Au<sub>3</sub>Cu (space group Imm2, orthorhombic)
functional: r2SCAN meta-GGA
cell volume per atom: 16.2 Å3/atom
measured: Au3Cu (Pm-3m): volume = 15.76 Å³/atom (diffraction)